DFT results

Crystal & Symmetry & Case & experiment & Theory & Remark & Result \\
\hline
Ba$_{2}$O$_{6}$SnTi & No. 123 & -0.75% strain applied along the [001] axis & - & PET-OMat-S (machine-learned potential) & - & energy relative to the unstrained cell 0.549 meV/atom; uniaxial stress, positive in tension -1.691 GPa \\
As$_{2}$B$_{3}$Ga$_{3}$N$_{4}$ & No. 38 & - & - & r²SCAN+D3(BJ) & - & formation energy -0.04 eV/atom \\
titanium monosulfide & No. 194 & - & - & SevenNet-0 (machine-learned potential) & - & shear modulus (Hill average) 75.77 GPa; Young's modulus (Hill average) 190.4 GPa; elastic constant C11 177.9 GPa; elastic constant C12 57.07 GPa; elastic constant C13 127.6 GPa; elastic constant C33 315.8 GPa \\
sodium oxide & No. 186 & - & - & CAM-B3LYP & doubtful: it includes the strain energy of another functional's geometry & energy relative to the R-3m structure -2024 meV/atom \\
STeZn$_{2}$ & No. 122 & - & - & r2SCAN & - & bulk modulus 62 GPa \\
Nb3WMo3 & Fmm2 & -0.75% uniaxial strain along [010] & - & MACE-MPA-0 (machine-learned potential) & - & energy relative to the unstrained cell 0.599 meV/atom; uniaxial stress, positive in tension -1.520 GPa \\
Ag$_{2}$PdY$_{3}$ & No. 123 & - & - & PBEsol & - & formation energy -0.51 eV/atom \\
C6H10O3 & P32 & at 8 GPa & C6H10O3 (P32) at ambient pressure: volume = 8.81 Å³/atom (180 K, diffraction) & optB88-vdW & - & volume 6.5 Å³/atom \\